Simulation summary

BaRhPt2Ga4 (R-3m), neutral Pt vacancy, 32-atom cell | r2SCAN meta-GGA | average DOS within approximately ±0.4 eV of the Fermi level 0.384 states/eV per atom
rhombohedral IrRhCoNi(11-20) slab (#160), 5.3 Å thin film | r2SCAN meta-GGA (remark: doubtful) | surface formation energy 2.55 J/m^2
monoclinic Ga3P2As(001) slab (#12), 10.0 Å thin film | GGA-PBEsol (remark: doubtful) | work function φ 4.51 eV
BaLa3, (11-20)-oriented slab, t ≈ 11 Å, outermost Ba atoms replaced with Ca | HSE06 hybrid DFT | theoretical band-gap energy 0.00 eV
BiInO3 (Pna21) | HSE06 hybrid DFT | a-axis lattice constant 5.940 Å | cell parameter along the b axis 5.609 Å | cell parameter along the c axis 8.510 Å | volumetric mass density 8.711 g/cc | mean nearest-neighbour distance 2.143 Å | smallest interatomic separation 2.135 Å; vs measured: a = 5.955, b = 5.602, c = 8.386 Å (diffraction, on the paper's own axes)
monoclinic manganese diboride (#12) | GGA-PBEsol | average DOS within approximately ±0.4 eV of the Fermi level 0.610 states/eV per atom
monoclinic ordered PbS0.375Se0.375Te0.25 (#6), point defect Va_{Pb}^× (site 3 of 8), 32-atom simulation cell | DFT-LDA (remark: doubtful: the cells may differ in a second way, such as a distortion that only some of them made, so their differences needn't come from the stated change) | theoretical widest DOS gap near the Fermi level E_F 0.506 eV | theoretical occupied-unoccupied gap 0.000 eV
PbMn2I6 (C2/m), sheet, 1 layer | HSE12s | magnetic moment per atom 1.11 μB per atom
tetragonal V7Sn(100) slab (#139), 4.3 Å thin film | r2SCAN+SOC | average DOS within approximately ±0.2 eV of the Fermi level 1.050 states/eV per atom
Ni2Ga2Al, (11-20)-oriented slab, approximately 8 Å thick, indexed in the ordered unit cell, with Sn on the outermost Al sites | HISS | work function φ 4.83 eV
D03 Fe3Ga | GGA-PBEsol | average DOS within approximately ±0.4 eV of the Fermi level 0.992 states/eV per atom | spin polarization near E_F -24.35 % | largest local magnetic moment (spin contribution) 2.409 μB; vs measured: ordered moment = 1.7 μB (for Fe)
Zn7Se5Te2 (R3m), neutral Zn vacancy (site 7 of 7), 42-atom cell | HSE06 hybrid DFT (remark: doubtful) | total spin moment per cell 0.000 μB
Cs2Rb2OAt2 (I4/mmm), (100) surface, 5.7 Å film | GGA-PBEsol | ionization energy 3.12 eV
tetragonal AgSn4Se5(110) slab (#87), 13.0 Å thin film | PET-OMAD-S (machine-learned potential) | surface formation energy 0.38 J/m^2
monoclinic P2Se (#11), point defect Si_{P} (next to 3 P), substitution level 1/16 | r2SCAN+rVV10 | ΔE_sub 0.73 eV
rhombohedral Ba3ZnO4 (#167), point defect Va_{Ba}^×, relative to the pure elements, supercell of 32 atoms | HSE06 hybrid DFT (remark: doubtful: it includes the strain energy of another functional's geometry) | formation energy 7.20 eV
ZrPd2In, (110)-oriented slab, thickness ≈ 9 Å | GGA-PBEsol | average DOS within approximately ±0.2 eV of the Fermi level 0.703 states/eV per atom
monoclinic ZnAuAg3 (#8) | WC | average DOS within approximately ±0.4 eV of the Fermi level 0.280 states/eV per atom
BaSr2Lu4O9 (R3) | HSE06 hybrid DFT | volumetric mass density 7.630 g/cc | mean nearest-neighbour distance 2.251 Å | a-axis lattice constant 5.924 Å | cell parameter along the c axis 24.84 Å | mean separation ⟨d⟩ between barium and its 3 closest neighbors 2.687 Å | mean separation ⟨d⟩ between strontium and its 3 closest neighbors 2.510 Å
WMo3S6Te2 (Pm), neutral Te interstitial, 24-atom cell | revM06 (remark: doubtful: the cells may differ in a second way, such as a distortion that only some of them made, so their differences needn't come from the stated change) | theoretical widest DOS gap near the Fermi level E_F 2.269 eV | theoretical occupied-unoccupied gap 2.269 eV
orthorhombic Pb4CdS5(100) slab (#71), 8.2 Å thin film | HSE06 hybrid DFT (remark: doubtful: the cells may differ in a second way, such as a distortion that only some of them made, so their differences needn't come from the stated change) | ionization energy 5.09 eV
tetragonal CeCu2Si2 (#139) | GGA-PBEsol | volume per atom 15.9 Å3/atom; vs measured: volume = 16.59 Å³/atom (198 K, diffraction)
scandium aluminate perovskite(100) slab, 7.8 Å thin film | DFT-LDA (remark: doubtful: it includes the strain energy of another functional's geometry) | surface formation energy 2.03 J/m^2
LiInSi2O6 pyroxene | r2SCAN meta-GGA | volume per atom 11.3 Å3/atom; vs measured: volume = 11.19 Å³/atom (diffraction)
rhombohedral CdGaSbTe (#160), point defect Al_{Ga}, substitution level 1/7 | GW (G₀W₀@r2SCAN) | theoretical widest DOS gap near the Fermi level E_F 0.696 eV | theoretical occupied-unoccupied gap 0.696 eV
Ti4GeSb7 (Pm), neutral Ti vacancy (site 3 of 4), 24-atom cell | HSE06 hybrid DFT | average DOS within approximately ±0.4 eV of the Fermi level 0.381 states/eV per atom
Al3Sb2As (Cmcm) | MACE-MPA-0 (machine-learned potential) | modulus of rigidity (Hill average) 19.97 GPa | Young's modulus (Voigt–Reuss–Hill average) 53.68 GPa | highest phonon frequency at q = 0 for the cell used in the calculation 253.7 cm^-1 | formation energy referenced to the P63/mmc phases of AlAs and AlSb 11.38 meV atom⁻¹ | Poisson's ratio (Hill) 0.344 | polycrystalline longitudinal sound velocity 4.063 km/s
rhombohedral Sc4Rh2PtGa (#166) | HSE06 hybrid DFT | average DOS within approximately ±0.4 eV of the Fermi level 0.380 states/eV per atom
rhombohedral ordered AlP0.5As0.5 (#160), point defect As_{P}^× (site 4 of 4), 48-atom simulation cell | HSE06 hybrid DFT | theoretical widest DOS gap near the Fermi level E_F 1.973 eV | theoretical occupied-unoccupied gap 1.973 eV
orthorhombic WMo2VTe8 (#25), point defect Va_{Te}^× (site 3 of 4), relative to the pure elements, supercell of 24 atoms | r2SCAN meta-GGA (remark: doubtful: it includes the strain energy of another functional's geometry) | formation energy 1.69 eV
ScNbRuRh (F-43m) | vdW-DF2 | average DOS within approximately ±0.4 eV of the Fermi level 0.826 states/eV per atom
TaCrAlC (P-6m2), (11-20) surface, 7.4 Å film | PET-OMat-S (machine-learned potential) | surface formation energy 2.47 J/m^2